Within PET-OMAD-S (machine-learned potential), Al4PAs3 (R3m) (at 4 GPa) is found to have a volume of 21.2 A^3/atom. Within r²SCAN, IrRuNbMg (F-43m, #216) is found to have a volume of 15.2 A^3/atom. TlRb2I3 (Immm, #71) (-0.75% biaxial strain parallel to (001)) was studied in HSE06, where its volume equals 48.9 A^3/atom. Within N12, GaMn5 (Cmmm, #65) is found to have a volume of 11.1 A^3/atom. TaP (I41md, #109) (uniaxially strained by -2.4% along [001]) was studied in vdW-DF2, where its volume equals 16.8 A^3/atom. Within GFN1-xTB (tight binding), zinc-blende AlP (F-43m) (+0.5% biaxial strain in the (110) plane) is found to have a volume of 21.7 A^3/atom. WZnRa2O6 (Fm-3m, #225) was studied in PET-MAD-S 1.6 (machine-learned potential), where its volume equals 14.3 A^3/atom. Within vdW-DF2, Zn2MgSSe2 (Cmc21, #36) is found to have a volume of 25.4 A^3/atom. GeTe (Pmn21) was studied in optB88-vdW, where its volume equals 29.4 A^3/atom. Measurements on GeTe (Fm-3m) find a volume of 27.27 Å³/atom (diffraction). Cd2SeTe (P3m1) was studied in PBE0+SOC, where its volume equals 32.0 A^3/atom. Within SevenNet-l3i5+D3(BJ) (machine-learned potential), LiSrSb (P63/mmc) is found to have a volume of 26.9 A^3/atom. As measured, LiSrSb (Pnma) has a volume of 27.29 Å³/atom (diffraction). Within r2SCAN+D4, SrGaB2O6 (R-3) (-0.5% biaxial strain in the (0001) plane) is found to have a volume of 11.2 A^3/atom. ZnTe (F-43m, #216) (uniaxially strained by +0.5% along [111]) was studied in PBEsol, where its volume equals 28.0 A^3/atom. When unstrained ZnTe (F-43m) is measured, the volume is 28.22 Å³/atom (diffraction). Within r²SCAN, CrLiSe2 (R3m, #160) is found to have a volume of 20.1 A^3/atom. Within PBEsol, ScSe (F-43m, #216) is found to have a volume of 26.5 A^3/atom. In experiments on ScSe (Fm-3m), the volume is 20.09 Å³/atom (diffraction). Within r²SCAN, CuAlCl4 (I-4) is found to have a volume of 24.6 A^3/atom. Experimentally, CuAlCl4 (Pna21) has a volume of 25.06 Å³/atom (293 K, diffraction). Within r²SCAN, AlZr2 (I4/mcm, #140) is found to have a volume of 21.0 A^3/atom. Ge5STe4 (C2/m, #12) was studied in SevenNet-l3i5 (machine-learned potential), where its volume equals 25.6 A^3/atom. Within PBEsol, LaPdGe2Si (I4mm) (-1% biaxial strain in the (100) plane) is found to have a volume of 18.9 A^3/atom. 4H-ZnS (uniaxially strained by +2.4% along [11-20]) was studied in PET-OMat-S (machine-learned potential), where its volume equals 20.4 A^3/atom. Experiment gives unstrained ZnS (4-layer polytype, P63mc) a volume of 19.81 Å³/atom (diffraction). GaB4As4Sb (Imm2, #44) was studied in LDA, where its volume equals 15.7 A^3/atom. Within vdW-DF-cx, AgYS2 (C2, #5) is found to have a volume of 21.6 A^3/atom. SnPSe (Immm) was studied in r2SCAN+SOC, where its volume equals 28.6 A^3/atom. MoV5 (P-3m1, #164) (+2.4% biaxial strain parallel to (0001)) was studied in r²SCAN, where its volume equals 13.7 A^3/atom. Al4TiHf (F-43m, #216) was studied in HSE06, where its volume equals 16.5 A^3/atom. TiCdLiNaO4 (I-4, #82) (+3% biaxial strain parallel to (001)) was studied in r²SCAN, where its volume equals 13.3 A^3/atom. SrBaF2 (R-3m, #166) was studied in r2SCAN-L, where its volume equals 28.1 A^3/atom. Al2In2CaBaTe8 (P422, #89) (-2% biaxial strain parallel to (001)) was studied in PET-MAD-S 1.6 (machine-learned potential), where its volume equals 34.7 A^3/atom. Within SevenNet-0 (machine-learned potential), SnAl2CaO6 (R3, #146) is found to have a volume of 10.7 A^3/atom. Ta2Nb2CN3 (Pmm2) was studied in r²SCAN, where its volume equals 11.0 A^3/atom. Sn2TiVC4 (P3m1, #156) was studied in PET-OMat-S (machine-learned potential), where its volume equals 14.5 A^3/atom. GaZnPdCa (R3m, #160) was studied in PBEsol, where its volume equals 20.2 A^3/atom.